Computed values

formula, symmetry, case, observed, theory, remark, result
NiCu4C4, P-3m1, -, -, r²SCAN, -, bulk modulus 93 GPa
6H-Ba3InRu2O9, -, -, -, r²SCAN, -, density 6.84 g/cm³; energy above competing phases -2 meV/atom; cohesive energy 5.26 eV/atom
ordered TaGe1.5Si0.5, P3_112, -, -, r²SCAN, -, net moment 0.00 μB per atom
Mg2Au3TaO6, C2/m, -, -, "a hybrid's calculation of manganese's light (HSE06 ΔSCF on r²SCAN+U's structure, scaled to measurement)", -, energy of Mn²⁺'s emission 1.45 eV
LiNi5Sn3, P6322, (10-10) surface, -, r²SCAN, "on (10−10), C next to Ni, O to Li, Ni and Sn", barrier to splitting adsorbed CO2 in r2SCAN 0.46 eV; energy of CO2's fragments side by side in r2SCAN -0.53 eV
LiPN2, I-42d, -, volume 9.31 Å³/atom (diffraction), r²SCAN+rVV10, -, volume 9.2 Å³ per atom
AgMn14S14At, C2, -, -, HSE06, -, density 3.69 g/cm³; energy above competing phases 51 meV/atom
(100)-oriented Ag13Cu10Te3I21 surface, Pmm2, slab: large, -, r²SCAN, -, adsorption energy of H by r2SCAN -0.05 eV; adsorption energy of CO by r2SCAN -0.75 eV; adsorption energy of H less that of CO by r2SCAN 0.70 eV
K2As3, Fddd, -, -, r²SCAN, -, net moment 0.00 μB per atom
Rb5SnF4, I-4, -, -, HSE06, -, computed least direct gap 2.61 eV; computed band gap with spin-orbit coupling 2.55 eV
BaMgI4, I41/a, (211) surface, -, r²SCAN+rVV10, -, surface energy 0.27 J/m²
Cr4GaB4, P-4m2, -, -, r²SCAN, -, volume 8.9 Å³ per atom
KSc4As3Te2, P6_3/mmc, -, -, r²SCAN, -, net moment 0.00 μB per atom
AlMo3Si2ON8H3, Cm, -, -, r²SCAN+rVV10, -, density 4.88 g/cm³; energy above competing phases 41 meV/atom; cohesive energy 5.48 eV/atom
Ru4Ga3As3, C222, -, -, r²SCAN+rVV10, -, computed least direct gap 0.49 eV
InSb2Se3S3, Cm, -, -, r²SCAN+rVV10, -, net moment 0.00 μB per atom
Y4WN4, P4/nmm, -, -, r²SCAN, -, computed band gap 0.00 eV
YBi3O6, R-3, -, -, HSE06, -, energy of formation -1.70 eV per atom
CrZr6Br12, R-3, -, -, r²SCAN, -, energy of formation -1.42 eV per atom
K2CdH4, Pnma, -, -, G₀W₀@r²SCAN, -, "computed excess of the least direct gap over the band gap by G0W0, before the exciton 0.03 eV"
K2PdC2, P-3m1, -, -, "the study of doping limits (r²SCAN, against HSE06's band edges)", -, p-type doping limit above the valence-band top 1.06 eV; n-type doping limit below the conduction-band bottom -0.78 eV; lower doping limit -0.78 eV
PtTh2N2, P-3m1, -, -, r²SCAN+D4, -, net moment 0.00 μB per atom
LaRhSe3, Pnma, -, -, DD-RSH-CAM with spin-orbit coupling, -, computed band gap 0.52 eV
(10-12)-oriented CrAs surface, P6_3/mmc, -, -, r²SCAN, -, surface energy 1.21 J/m²